Calculated properties

trigonal AlIn2As3 in P3m1
functional: HSE06@PBE
calculated smallest direct gap: 0.904 eV

sinoite (disilicon dinitride oxide), S dopant on a N site, substitution level 1/12
functional: DFT (PBE)
substitution energy: 4.8 eV

monoclinic rubidium germanium chloride in P2_1/m, (100) surface plane, thickness t = 21.9 Å
functional: DFT (PBEsol)
calculated band gap: 3.6 eV
observed: bulk RbGeCl3 (P21/m): optical gap = 3.9 eV (powder, UV-visible absorption edge)

rhombohedral In5P3As2 in R3m, (11-20) surface plane, thickness t = 6.4 Å
functional: DFT (PBE)
ionization potential: 5.1 eV

A-type Y2O3 in P-3m1, (0001) surface, 5.9 Å film
functional: MACE-MPA-0 (machine-learned potential)
surface energy: 0.7 J/m2
observed: Y2O3 (cubic, Ia-3): mean surface energy = 1.66 J/m² (surface enthalpy)

CuAu-I-type PdMn, neutral missing Mn atom, 32-atom supercell, Pd-rich conditions
functional: DFT (PBE)
formation energy: 1.0 eV

SrCaSn2O6 in I-42m
functional: DFT (PBEsol)
lattice constant a: 5.609 Å
lattice constant c: 8.205 Å
density: 5.933 g/cm³
mean distance to the nearest neighbour: 2.145 Å
mean distance from Sn to its 6 nearest neighbours: 2.055 Å

monoclinic SnSiO4 in Pc, neutral missing O atom (site 2 of 4), supercell size: 24 atoms, reference: pure elements
functional: SCAN
remark: doubtful: it includes the strain energy of another functional's geometry
formation energy: 5.3 eV

monoclinic AlGaAsP in Cm, (010) surface plane, thickness t = 5.9 Å
functional: DFT (PBEsol)
ionization potential: 5.4 eV

rhombohedral Al3GaO6 in R3
functional: DFT (PBEsol)
lattice constant a: 4.832 Å
lattice constant c: 13.12 Å

NbSe2, P substituting for Se in a sheet, under +0.5% of biaxial strain in its plane, 7.14% P
functional: DFT (PBEsol)
remark: doubtful: the average over energy may be far from the value at the Fermi level itself, and can even change the other way
density of states within about 0.4 eV of the Fermi level: 0.521 states/eV per atom

Pb2CGe in R3m
functional: DFT (PBEsol)
density of states within about 0.4 eV of the Fermi level: 0.277 states/eV per atom

FeSi-type AlPt, (001) surface plane, thickness t = 7.4 Å
functional: r2SCAN+rVV10
remark: doubtful: it includes the strain energy of another functional's geometry
surface energy: 1.8 J/m2

Cu in Fm-3m, (311) surface, 14.0 Å film
functional: PET-MAD-S 1.6 (machine-learned potential)
surface energy: 1.9 J/m2
observed: Cu (Fm-3m): mean surface energy = 1.73 J/m² (at high temperature, in vacuum or inert gas, zero creep)

rhombohedral Mo3CP2 in R32, S dopant on a C site, substitution level 1/4
functional: r2SCAN meta-GGA
substitution energy: -1.5 eV

monoclinic Sn2HfSSe5 in Cm
functional: r2SCAN+D3(BJ)
lattice constant a: 13.93 Å
lattice constant b: 3.766 Å
lattice constant c: 9.159 Å
density: 6.055 g/cm³
mean distance to the nearest neighbour: 2.649 Å
β of the conventional cell: 105.8 °

Ga2AlAs3 in Imm2, (010) surface, 18.3 Å film
functional: HSE06@PBE
electron affinity: 3.8 eV

cristobalite-type boron phosphate in I-4, neutral interstitial O, supercell size: 48 atoms, reference: pure elements
functional: PBE+D3
remark: doubtful: it includes the strain energy of another functional's geometry
formation energy: 2.7 eV

orthorhombic GaAu in Pnma, (010) surface plane, thickness t = 3.7 Å
functional: r2SCAN meta-GGA
calculated band gap: 0.0 eV
observed: bulk GaAu (Pnma): band gap = 0 eV (a metal, no gap)

tetragonal Mg3H2Cl4 in I4/mmm, (100) surface plane, thickness t = 7.3 Å
functional: revPBE+D3(BJ)
electron affinity: 3.1 eV

triclinic AlGaIn2Sb4 in P1, neutral missing Sb atom (next to 1 Al, 2 Ga and 1 In), supercell size: 32 atoms, reference: pure elements
functional: r2SCAN meta-GGA
formation energy: 3.1 eV

Cd2SeSO8 in Pm
functional: PBE0@PBE
calculated widest gap near the Fermi level: 4.829 eV
calculated gap between filled and empty levels: 4.829 eV

monoclinic Ni4CuAl5 in C2/m
functional: SevenNet-0 (machine-learned potential)
volume: 13 Å³/atom

MgH2MoO5 in P-1, neutral Mg vacancy, 36-atom cell, from the pure elements
functional: DFT (PBE)
formation energy: 8.2 eV